Compound & Symmetry & System & Theory & Cell volume per atom [Å^3/atom] & observed \\
\hline
cubic perovskite potassium niobate & - & under biaxial strain of -0.75% in the (110) plane & SevenNet-0+D3(BJ) (machine-learned potential) & 13.0 & unstrained KNbO3 (P4mm): volume 12.98 Å³/atom (diffraction) \\
Lu$_2$NiSi$_3$ & #187 & - & GGA-PBEsol & 17.0 & - \\
Sc2In & P63/mmc & -3.6% biaxial strain in the (10-10) plane & PET-OMAD-S (machine-learned potential) & 21.3 & - \\
alpha-silicon nitride & #159 & under uniaxial strain of -2% in the [1$\bar{1}$00] direction & SevenNet-0 (machine-learned potential) & 10.6 & unstrained Si3N4 (P31c): volume 10.49 Å³/atom (diffraction) \\
Sn7Si9 & R3m & -3% biaxial strain in the (0001) plane & GGA-PBEsol & 24.9 & - \\
Ti$_3$Hf$_2$C$_2$N$_3$ & #139 & under biaxial strain of +0.8% in the (001) plane & GGA-PBE & 11.0 & - \\
CoPtNi$_6$Si$_8$ & #6 & P = 5 GPa & PET-OMat-S (machine-learned potential) & 12.2 & - \\
ZrRuSi & #189 & under biaxial strain of +3% in the (11$\bar{2}$0) plane & GGA-PBEsol & 16.2 & unstrained ZrRuSi (P-62m): volume 15.78 Å³/atom (diffraction) \\
HfSiO4 & Cmmm & - & vdW-DF & 10.6 & HfSiO4 (I41/amd): volume 10.73 Å³/atom (diffraction) \\
ZrWAg2S4 & P3m1 & at 0.5 GPa & PET-OMat-S+D3(BJ) (machine-learned potential) & 18.3 & - \\
BN & Fmm2 & - & LDA & 8.8 & BN (F-43m): volume 5.91 Å³/atom (diffraction) \\
HfTiZr$_2$O$_8$ & #111 & under uniaxial strain of -1% in the [001] direction & optB88-vdW & 10.9 & - \\
AlW7 & P2/m & - & PET-MAD-S 1.6 (machine-learned potential) & 15.8 & - \\
GaAl$_3$N$_4$ & #25 & - & GGA-PBE & 10.9 & - \\
SnSi$_3$Ge$_4$ & #9 & - & MACE-MPA-0 (machine-learned potential) & 23.4 & - \\
HfZr2TiSe8 & Pmm2 & - & GGA-PBEsol & 21.9 & - \\
La$_3$Re$_2$O$_{10}$ & #12 & under biaxial strain of -1.5% in the (001) plane & SevenNet-l3i5 (machine-learned potential) & 13.6 & unstrained La3Re2O10 (C2/m): volume 13.31 Å³/atom (diffraction) \\
TaSi$_2$Ge$_3$ & #156 & - & GGA-PBEsol & 22.3 & - \\
Y$_2$PTe$_2$S & #164 & P = 8 GPa & PET-OMat-S (machine-learned potential) & 22.3 & - \\
Ba$_2$MgF$_6$ & #164 & - & GGA-PBE & 17.2 & - \\
NaRb$_3$H$_4$ & #47 & - & GGA-PBE & 24.4 & - \\
LiCoAs & #129 & - & GGA-PBE & 14.4 & - \\
moissanite-6H (silicon carbide) & - & - & Vashishta (force field) & 10.3 & volume 10.36 Å³/atom (6-layer polytype, diffraction) \\
Cu$_3$SiTe & #47 & - & optB88-vdW & 18.2 & - \\